{"formula": "MgPd4O8", "sg": "R-3m", "xc": "DFT-LDA", "remark": "doubtful: the cells may differ in a second way, such as a distortion that only some of them made, so their differences needn't come from the stated change", "density of states N(E) averaged over approximately E_F ± 0.4 eV [states/eV per atom]": 0.618}
{"formula": "BaBi", "sg": "P-6m2", "xc": "PET-MAD-S 1.6 (machine-learned potential)", "remark": "doubtful", "C44 [GPa]": 18.30, "Poisson's ratio from the Hill-averaged bulk and shear moduli": 0.233, "v_L (polycrystal) [km/s]": 2.906, "transverse wave speed c_T in a polycrystalline solid [km/s]": 1.714, "elastic-constant Debye temperature T_D [K]": 159.0}
{"formula": "As2La2O2TiZn", "sg": "P-4m2", "case": "-1.5% uniaxial strain along [100]", "xc": "r²SCAN-L", "density of states N(E) averaged over approximately E_F ± 0.2 eV [states/eV per atom]": 0.529}
{"formula": "Se5SnZn4", "sg": "I4/mmm", "case": "at 5 GPa", "xc": "r2SCAN meta-GGA", "density of states N(E) averaged over approximately E_F ± 0.2 eV [states/eV per atom]": 0.180}
{"formula": "BaVO3", "sg": "Pm-3m", "xc": "DFT-LDA", "density of states N(E) averaged over approximately E_F ± 0.2 eV [states/eV per atom]": 0.355, "near-E_F spin polarization [%]": 7.99, "largest atomic spin magnetic moment [μB]": 0.209}
{"formula": "gold(III) chloride", "sg": "P2_1/c", "xc": "r²SCAN+D3(BJ)", "volume [Å³/atom]": 26, "experimental value": "volume = 26.81 Å³/atom (diffraction)"}
{"formula": "Co6GeNi", "sg": "P-6m2", "xc": "r2SCAN meta-GGA", "volume [Å³/atom]": 11}
{"formula": "GeOPb3", "sg": "Pm-3m", "xc": "DFT (PBEsol)", "ΔE_f [eV per atom]": -0.2}
{"formula": "Pd3Sn", "sg": "Fm-3m", "case": "on the lattice of Cu3Sn", "xc": "HSEsol", "density of states N(E) averaged over approximately E_F ± 0.2 eV [states/eV per atom]": 0.277, "Fermi-surface average of v_F [10⁵ m/s]": 12.17}
{"formula": "W4Se5Te3", "sg": "Cm", "case": "+1.2% uniaxial strain along [010]", "xc": "HSE06@PBE", "calculated direct gap E_g,dir [eV]": 1.487}
{"formula": "Rb2LaReN4", "sg": "I-4", "case": "at 0.5 GPa", "xc": "DFT (PBEsol)", "volume [Å³/atom]": 21}
{"formula": "AsBTi2", "sg": "Cmcm", "xc": "r²SCAN+SOC", "ΔE_f [eV per atom]": -0.8}
{"formula": "Au3Co3Sn2", "sg": "Pm", "xc": "DFT (PBEsol)", "volume [Å³/atom]": 16}
{"formula": "Al2AsGa2Sb3", "sg": "Fmm2", "case": "Amm2 order", "xc": "r2SCAN meta-GGA", "calculated band-gap energy [eV]": 0.6}
{"formula": "O2SSc6Zr3", "sg": "C2/m", "case": "+4.5% shear strain between [001] and [010]", "xc": "PET-OMAD-S (machine-learned potential)", "strain energy [meV/atom]": 4.351, "τ [GPa]": 1.759}
{"formula": "Nb6Cr", "sg": "C2/m", "xc": "PET-OMat-S (machine-learned potential)", "volume [Å³/atom]": 17}
{"formula": "strontium arsenide", "sg": "R-3c", "xc": "PET-OMat-S (machine-learned potential)", "G_H [GPa]": 14.33, "E_VRH [GPa]": 37.14, "energy per atom referenced to the P-3m1 structure [meV/atom]": 6.13, "Poisson's ratio from the Hill-averaged bulk and shear moduli": 0.296, "v_L (polycrystal) [km/s]": 3.688, "transverse wave speed c_T in a polycrystalline solid [km/s]": 1.986}
{"formula": "Ge2Nb2SiTi3Zr", "sg": "Amm2", "xc": "r²SCAN-L", "reflectance at 589 nm [%]": 57.75, "refractive index n (λ = 589 nm)": 2.557, "imaginary part of the refractive index at 589 nm": 3.399, "refractive index n (λ = 193 nm)": 1.636, "imaginary part of the refractive index at 193 nm": 2.128}
{"formula": "CoFePt5", "sg": "R3m", "xc": "DFT (PBEsol)", "net spin moment [μB per atom]": 0.9}
{"formula": "AgBiCuF8", "sg": "Cm", "case": "-1.5% uniaxial strain along [100]", "xc": "r2SCAN meta-GGA", "net spin moment [μB per atom]": 0.1}
{"formula": "C14H12F12I2N2", "sg": "P-1", "xc": "r²SCAN+D3(BJ)", "a-axis lattice constant [Å]": 5.148, "b [Å]": 9.672, "c-axis lattice parameter [Å]": 10.36, "ρ [g/cc]": 2.320, "⟨d_NN⟩ [Å]": 1.258, "shortest I nearest-neighbour distance [Å]": 2.170, "experimental value": "a = 5.241, b = 9.739, c = 10.387 Å (single crystal, 90 K, single-crystal XRD, on the paper's own axes)"}
{"formula": "Pd3Ti", "sg": "Pmmn", "xc": "MACE-MPA-0 (machine-learned potential)", "volume [Å³/atom]": 15, "experimental value": "Pd3Ti (Pm-3m): volume = 13.94 Å³/atom (diffraction)"}
{"formula": "FeRu2Ti3", "sg": "P4/mmm", "case": "at 3 GPa", "xc": "r2SCAN meta-GGA", "change in cell volume [%]": -1.315}
{"formula": "manganese selenide", "sg": "P-3m1", "case": "-2% biaxial strain in the (0001) plane", "xc": "LDA+U", "largest atomic spin magnetic moment [μB]": 4.276}
{"formula": "Co6Ge4Pt", "sg": "P3m1", "case": "+3% biaxial strain in the (0001) plane, other dimensions held", "xc": "DFT (PBEsol)", "⟨d_NN⟩ [Å]": 2.381, "shortest Co nearest-neighbour distance [Å]": 2.329, "first-shell Co bond distance (max.) [Å]": 2.927}
{"formula": "MnC18N5H16O4", "sg": "P-1", "case": "+4.5% uniaxial strain along [001], other dimensions held", "xc": "r²SCAN+rVV10", "net spin moment [μB per atom]": 0.1}
{"formula": "magnesium metagermanate", "sg": "P2_1/m", "xc": "MACE-MPA-0+D3(BJ) (machine-learned potential)", "volume [Å³/atom]": 12, "experimental value": "MgGeO3 (C2/c): volume = 10.88 Å³/atom (293 K, diffraction)"}
{"formula": "Fe2Mn2NiPdPt2", "sg": "C2/m", "xc": "DFT (PBEsol)", "density of states N(E) averaged over approximately E_F ± 0.2 eV [states/eV per atom]": 1.062, "near-E_F spin polarization [%]": -31.04, "G_H [GPa]": 83.03, "E_VRH [GPa]": 214.8, "largest atomic spin magnetic moment [μB]": 3.245, "Poisson's ratio from the Hill-averaged bulk and shear moduli": 0.294}
{"formula": "Cu2HgS3SeSi", "sg": "Cm", "xc": "MACE-MPA-0 (machine-learned potential)", "ΔE_f [eV per atom]": -0.4}
{"formula": "Pd2Te3", "sg": "R-3", "xc": "DFT-LDA", "calculated band-gap energy [eV]": 0.0}
{"formula": "silver thioarsenate", "sg": "Pmn2_1", "case": "+4.5% shear strain between [100] and [010]", "xc": "HSE06 hybrid DFT", "electron effective mass [m0]": 0.21}
{"formula": "LaLuP2", "sg": "P4/mmm", "xc": "PET-OMat-S (machine-learned potential)", "incompressibility [GPa]": 77}